Simulation summary

Task: estimate the DFT-LDA result for tetragonal lead titanate (P4mm).
Answer: mean clamped-ion dielectric constant 7.170, long-wavelength index of refraction (isotropic average) 2.678 and linear birefringence (e-ray index minus o-ray index) -0.113
In the lab, PbTiO3 (P4mm) shows an electronic permittivity of 7 (300 K) and a refractive index of 2.668 (ceramic, at 633 nm, 300 K, ellipsometry).

Q: What does PBE+D3 give for AlBNSb (R3m)?
A: The calculated band gap is 0.00 eV.

Q: What does RPBE give for B1 zirconium nitride (+3% (001) biaxial strain)?
A: The average DOS within approximately ±0.2 eV of the Fermi level is 0.362 states/eV per atom, the ⟨v_F⟩ is 9.361 10⁵ m/s, the E_strained − E_unstrained is 34.72 meV/atom and the ⟨σ_∥⟩ (tension positive) is 13.74 GPa.

Q: What does GGA-PBE give for Y₂InBN₄ (Cm)?
A: The mass density is 4.059 g/cm³, the mean distance to the closest neighbouring atom is 1.824 Å, the cell length a is 12.27 Å, the length of lattice vector b is 3.844 Å, the unit cell dimension c is 7.471 Å and the β angle of the conventional unit cell is 123.4 degrees.

Task: estimate the SevenNet-0+D3(BJ) (machine-learned potential) result for Bi₃SbS₃Te₃ (R3m) (+2% [1-100] uniaxial strain).
Answer: atomic volume 28.6 A^3/atom

Task: estimate the MACE-MPA-0 (machine-learned potential) result for ScMnNi4In2 (R-3m) (+1.5% biaxial strain in the (0001) plane).
Answer: E_strained − E_unstrained 4.996 meV/atom and ⟨σ_∥⟩ (tension positive) 3.532 GPa

Task: estimate the SevenNet-l3i5 (machine-learned potential) result for ordered TiGaSn₀.₅Ge₀.₅ (P4mm).
Answer: C44 21.83 GPa

Q: What does optB88-vdW give for Ti₄Pt₃CoSi₈ (Pm)?
A: The calculated band gap is 0.00 eV.

Q: What does GGA-PBEsol give for InGaPSb (Pmm2)?
A: The cell length a is 4.186 Å, the length of lattice vector b is 4.250 Å, the unit cell dimension c is 6.035 Å, the mass density is 5.216 g/cm³ and the mean distance to the closest neighbouring atom is 2.519 Å.

Task: estimate the PET-MAD-S 1.6 (machine-learned potential) result for ZrSn₂N₄ (Pm).
Answer: bulk modulus 100 GPa

Q: What does PET-MAD-S 1.6 (machine-learned potential) give for TiSiC₂ (P3m1)?
A: The lowest zone-centre optic mode frequency (negative when imaginary) is 122.8 cm⁻¹.

Task: estimate the rev-vdW-DF2 result for 2H-lead iodide (-3% (0001) biaxial strain).
Answer: lattice strain Δd/d_0 of the (0001) planes 2.994 %

Task: estimate the r2SCAN meta-GGA result for BaTi₂HfO₆ (P4/mmm) (pressurized to 8 GPa).
Answer: atomic volume 11.4 A^3/atom

Task: estimate the r2SCAN meta-GGA result for a two-dimensional (2D) nanosheet of WSSe (remark: doubtful).
Answer: VBM depth below vacuum 6.01 eV

Q: What does GGA-PBE give for Nb2O5 (Cmmm) (+2% uniaxial strain along [001])?
A: The hole effective mass (harmonic mean over directions) is 2.206 m₀.

Task: estimate the r2SCAN meta-GGA result for Hf₄Ni₇Ge₆ (Im-3m) (+3% (001) biaxial strain).
Answer: atomic volume 14.6 A^3/atom

Q: What does PBE+D3(BJ) give for ZrSnSSe₃ (P3m1) (+2% (0001) biaxial strain)?
A: The atomic volume is 25.1 A^3/atom.

Q: What does SCAN give for AgAuCu2Sn4 (P3m1)?
A: The atomic volume is 20.3 A^3/atom.

Q: What does DFT-LDA give for NbW₂MoC₄ (Cmm2)?
A: The formation energy from the elements is -0.27 eV per atom.

Q: What does GGA-PBE give for zinc-blende indium arsenide (F-43m) (+2.4% (111) biaxial strain)?
A: The lowest zone-centre optic mode frequency (negative when imaginary) is 189.4 cm⁻¹.

Task: estimate the GGA-PBEsol result for Ti2CuAl (P4/mmm).
Answer: average DOS within approximately ±0.2 eV of the Fermi level 1.143 states/eV per atom and ⟨v_F⟩ 3.036 10⁵ m/s

Q: What does GGA-PBEsol give for HfNbC₂ (P4/mmm)?
A: The atomic volume is 11.6 A^3/atom.

Q: What does MACE-MPA-0 (machine-learned potential) give for Au5Sn (R32) (+1% uniaxial strain along [11-20])?
A: The atomic volume is 19.0 A^3/atom.
Measurements on unstrained Au5Sn (R32) find a volume of 17.88 Å³/atom (diffraction).

Q: What does GGA-PBEsol give for ordered Ge₀.₅Si₀.₅O₂ (Cmmm)?
A: The bulk modulus is 262 GPa.